Compound & Symmetry & observed & Theory & Mean atomic volume [Å3/atom] \\
\hline
Bi$_7$As$_9$O$_{24}$ & P1, no. 1 & - & r2SCAN & 16.1 \\
Y$_2$O$_3$ (yttrium oxide) & Pn$\bar{3}$m, no. 224 & Y2O3 (Ia-3): volume = 14.87 Å³/atom (diffraction) & r2SCAN & 15.1 \\
Ti$_2$O$_3$(HF)(OH)F·2H$_2$O & P$\bar{1}$, no. 2 & - & r2SCAN+rVV10 & 9.2 \\
InSn2Te2I & Cmcm & - & r2SCAN+rVV10 & 33.0 \\